Simulation summary

With PBE, we obtain for HfTi₃Si₄ [Pm, #6] (+2.4% biaxial strain parallel to (001)) a lattice parameter a of 5.200 angstrom, a b-axis length of 3.768 angstrom, a c-axis length of 6.513 angstrom, a mass per unit volume of 5.652 g/cm3, a nearest-neighbor distance averaged over all atoms of 2.547 angstrom and a shortest Si–X distance (X in the first shell) of 2.453 angstrom.
Experimentally, unstrained Si3N4 (β, P63/m) has a = 7.606 Å and a density of 3200 kg/m³. Calculations on β-Si3N4 [P63/m] (-1.2% uniaxial strain along [1-100]) with PBEsol yield a lattice parameter a of 7.569 angstrom, a c-axis length of 2.916 angstrom, a mass per unit volume of 3.194 g/cm3, a nearest-neighbor distance averaged over all atoms of 1.733 angstrom, a shortest Si–X distance (X in the first shell) of 1.727 angstrom and a distance from silicon to the furthest atom in its first coordination sphere of 1.741 angstrom.
Calculations on La₂ScAl₃O₉ [Cmmm, #65] with PBE yield a lattice parameter a of 5.336 angstrom, a b-axis length of 15.94 angstrom, a c-axis length of 3.770 angstrom, a mass per unit volume of 5.674 g/cm3, a nearest-neighbor distance averaged over all atoms of 2.020 angstrom and a shortest Sc–X distance (X in the first shell) of 2.528 angstrom.
With PBE+D3(BJ), we obtain for InGa₃Se₄ [P3m1, #156] (+1% biaxial strain parallel to (0001)) a lattice parameter a of 3.875 angstrom, a c-axis length of 15.96 angstrom, a mass per unit volume of 5.122 g/cm3, a nearest-neighbor distance averaged over all atoms of 2.524 angstrom, a shortest Ga–X distance (X in the first shell) of 2.455 angstrom and a distance from gallium to the furthest atom in its first coordination sphere of 2.615 angstrom.
Calculations on SnSi₃O₈ [C2/m, #12] (ε_[010] = -2%, uniaxial) with PBE yield a lattice parameter a of 8.729 angstrom, a b-axis length of 5.592 angstrom, a c-axis length of 4.433 angstrom, a mass per unit volume of 5.082 g/cm3, a nearest-neighbor distance averaged over all atoms of 1.800 angstrom and a shortest Sn–X distance (X in the first shell) of 1.998 angstrom.
Calculations on Hf3SiO8 [Immm] with r²SCAN yield a lattice parameter a of 6.175 angstrom, a b-axis length of 6.563 angstrom, a c-axis length of 6.627 angstrom, a mass per unit volume of 8.551 g/cm3, a nearest-neighbor distance averaged over all atoms of 1.908 angstrom and a shortest Si–X distance (X in the first shell) of 1.804 angstrom.
Calculations on MoSTe [R3m, #160] (ε_[1-100] = +2%, uniaxial) with r2SCAN+D3(BJ) yield a lattice parameter a of 3.397 angstrom, a c-axis length of 19.43 angstrom, a mass per unit volume of 6.640 g/cm3, a nearest-neighbor distance averaged over all atoms of 2.519 angstrom, a shortest Te–X distance (X in the first shell) of 2.706 angstrom and a distance from tellurium to the furthest atom in its first coordination sphere of 2.722 angstrom.
With PBEsol, we obtain for Li2BiSbO6 [R3] a lattice parameter a of 5.352 angstrom, a c-axis length of 14.40 angstrom, a mass per unit volume of 6.144 g/cm3, a nearest-neighbor distance averaged over all atoms of 2.034 angstrom, a shortest O–X distance (X in the first shell) of 1.990 angstrom and a distance from oxygen to the furthest atom in its first coordination sphere of 2.363 angstrom.
Calculations on TiWCr2C2 [P4mm] (+1.5% uniaxial strain along [110]) with PBEsol yield a lattice parameter a of 3.041 angstrom, a c-axis length of 6.979 angstrom, a mass per unit volume of 9.255 g/cm3, a nearest-neighbor distance averaged over all atoms of 1.975 angstrom, a shortest W–X distance (X in the first shell) of 2.092 angstrom and a distance from tungsten to the furthest atom in its first coordination sphere of 2.168 angstrom.
With r²SCAN, we obtain for Sr2PbTi3O9 [P4/mmm] (-0.5% biaxial strain in the (001) plane) a lattice parameter a of 3.902 angstrom, a c-axis length of 11.81 angstrom, a mass per unit volume of 6.187 g/cm3, a nearest-neighbor distance averaged over all atoms of 2.114 angstrom, a shortest Ti–X distance (X in the first shell) of 1.951 angstrom and a distance from titanium to the furthest atom in its first coordination sphere of 1.987 angstrom.
With PBEsol, we obtain for Mn3Sn [P63/mmc] (no spin) a lattice parameter a of 5.385 angstrom, a c-axis length of 4.103 angstrom, a mass per unit volume of 9.137 g/cm3 and a nearest-neighbor distance averaged over all atoms of 2.456 angstrom.
Calculations on GeSnO₃ [Amm2, #38] with PBE yield a lattice parameter a of 4.015 angstrom, a b-axis length of 5.831 angstrom, a c-axis length of 5.935 angstrom, a mass per unit volume of 5.720 g/cm3 and a nearest-neighbor distance averaged over all atoms of 1.985 angstrom.
With r²SCAN, we obtain for MgAl₂SnO₆ [R32, #155] (at 8 GPa) a lattice parameter a of 5.039 angstrom, a c-axis length of 12.50 angstrom, a mass per unit volume of 5.309 g/cm3, a nearest-neighbor distance averaged over all atoms of 1.886 angstrom, a shortest Al–X distance (X in the first shell) of 1.842 angstrom and a distance from aluminum to the furthest atom in its first coordination sphere of 1.908 angstrom.
With PBEsol, we obtain for KLaHfNbO₆ [F-43m, #216] (at 3 GPa) a lattice parameter a of 8.053 angstrom, a mass per unit volume of 6.938 g/cm3, a nearest-neighbor distance averaged over all atoms of 2.163 angstrom, a shortest Hf–X distance (X in the first shell) of 2.041 angstrom, a distance from hafnium to the furthest atom in its first coordination sphere of 2.041 angstrom and a relative volume variation of -1.514 %.
With PBEsol, we obtain for TiCoCu₂ [P4mm, #99] a lattice parameter a of 3.037 angstrom, a c-axis length of 5.250 angstrom, a mass per unit volume of 8.021 g/cm3 and a nearest-neighbor distance averaged over all atoms of 2.448 angstrom.
Calculations on TaNbCN [P31m, #157] with PBEsol yield a lattice parameter a of 5.156 angstrom, a c-axis length of 5.709 angstrom, a mass per unit volume of 11.37 g/cm3 and a nearest-neighbor distance averaged over all atoms of 2.230 angstrom.
With PBEsol, we obtain for PdPtCo₂O₄ [C2/m, #12] (+1.5% biaxial strain parallel to (100)) a lattice parameter a of 11.81 angstrom, a b-axis length of 2.854 angstrom, a c-axis length of 4.937 angstrom, a mass per unit volume of 9.745 g/cm3, a nearest-neighbor distance averaged over all atoms of 1.917 angstrom and a shortest Co–X distance (X in the first shell) of 1.893 angstrom.
With r²SCAN, we obtain for TiTaAl6 [Cmmm] (-1.5% biaxial strain in the (010) plane) a lattice parameter a of 5.325 angstrom, a b-axis length of 8.602 angstrom, a c-axis length of 5.328 angstrom, a mass per unit volume of 5.316 g/cm3, a nearest-neighbor distance averaged over all atoms of 2.658 angstrom and a shortest Ti–X distance (X in the first shell) of 2.663 angstrom.
Experimentally, Cs2TeI6 (Fm-3m) has a = 11.589 Å (10 K, time-of-flight neutron powder diffraction) and a density of 4.7 g/cm³ (cubic). With r²SCAN, we obtain for vacancy-ordered double perovskite cesium hexaiodotellurate a lattice parameter a of 11.89 angstrom, a mass per unit volume of 4.560 g/cm3 and a nearest-neighbor distance averaged over all atoms of 3.234 angstrom.
With PBE, we obtain for InGaAsBi [Pmm2, #25] a lattice parameter a of 4.408 angstrom, a b-axis length of 4.474 angstrom, a c-axis length of 6.383 angstrom, a mass per unit volume of 6.180 g/cm3, a nearest-neighbor distance averaged over all atoms of 2.660 angstrom and a shortest As–X distance (X in the first shell) of 2.586 angstrom.
With PBE, we obtain for LiBiHf2O6 [P4/mmm] a lattice parameter a of 4.093 angstrom, a c-axis length of 8.276 angstrom, a mass per unit volume of 8.012 g/cm3 and a nearest-neighbor distance averaged over all atoms of 2.212 angstrom.
Calculations on In₃Cu₅O₄ [C2/m, #12] with PBE yield a lattice parameter a of 7.934 angstrom, a b-axis length of 5.967 angstrom, a c-axis length of 9.111 angstrom, a mass per unit volume of 5.671 g/cm3, a nearest-neighbor distance averaged over all atoms of 2.002 angstrom and an angle between the a and c axes of the conventional cell of 99.58 °.
With PBE, we obtain for Mn₂Ir₄HgGe [R-3m, #166] (+3% biaxial strain parallel to (0001)) a lattice parameter a of 4.510 angstrom, a c-axis length of 21.18 angstrom, a mass per unit volume of 15.38 g/cm3, a nearest-neighbor distance averaged over all atoms of 2.558 angstrom, a shortest Mn–X distance (X in the first shell) of 2.582 angstrom and a distance from manganese to the furthest atom in its first coordination sphere of 3.191 angstrom.
Calculations on MgHg3Zn2S6 [P3m1] with PBE yield a lattice parameter a of 4.061 angstrom, a c-axis length of 20.09 angstrom, a mass per unit volume of 5.492 g/cm3, a nearest-neighbor distance averaged over all atoms of 2.451 angstrom, a shortest Zn–X distance (X in the first shell) of 2.346 angstrom and a distance from zinc to the furthest atom in its first coordination sphere of 2.446 angstrom.